First-principles data

We ran SevenNet-l3i5 (machine-learned potential) on Ca2PdPtN2 (space group Pmmm) and found that its bulk modulus is 86 GPa.
We ran MACE-MPA-0 (machine-learned potential) on SnGe2SiS8 (space group P-4) and found that its bulk modulus is 22 GPa.
We ran rigid-ion Morse (force field) on rhombohedral Sr3Sc4O9 (space group No. 146) (remark: doubtful) and found that its bulk modulus is 132 GPa.
We ran PET-OMAD-S (machine-learned potential) on TiSiN2O (space group Cc) and found that its bulk modulus is 98 GPa.
We ran GGA-PBEsol on monoclinic Ta3CuAl2 (space group No. 10) and found that its bulk modulus is 174 GPa.
We ran PET-OMat-S (machine-learned potential) on rhombohedral In3Al4P4Sb3 (space group No. 160) and found that its bulk modulus is 52 GPa.
When orthorhombic Nb3MoSi2Ge2 (space group No. 25) is calculated with PET-OMAD-S (machine-learned potential) (remark: doubtful: it relaxed to a cell whose proportions differ from the given one's by over 8%), the bulk modulus is 151 GPa.
When rhombohedral Mg3Pb4S7 (space group No. 166) is calculated with GGA-PBEsol, the bulk modulus is 65 GPa.
We ran GGA-PBEsol on A15 Mo3Ge and found that its bulk modulus is 259 GPa.
When rhombohedral Hf2InN (space group No. 160) is calculated with GGA-PBEsol, the bulk modulus is 155 GPa.
We ran GGA-PBEsol on cubic Mg2FeH6 (space group No. 225) (at a pressure of 5 GPa) and found that its bulk modulus is 104 GPa. As measured, Mg2FeH6 (Fm-3m) has a bulk modulus of 75.4 GPa (powder, high-pressure synchrotron X-ray diffraction).
When antiperovskite La3InO is calculated with GGA-PBEsol, the bulk modulus is 73 GPa.
When orthorhombic AgAl (space group No. 59) is calculated with GGA-PBEsol, the bulk modulus is 107 GPa.
We ran GGA-PBEsol on orthorhombic K4Br2IClF4 (space group No. 38) and found that its bulk modulus is 20 GPa.
We ran MACE-MPA-0 (machine-learned potential) on tetragonal Hg2SiS4 (space group No. 82) and found that its bulk modulus is 31 GPa.
When tetragonal Hf3Pd2Zn (space group No. 99) is calculated with MACE-MPA-0 (machine-learned potential), the bulk modulus is 129 GPa.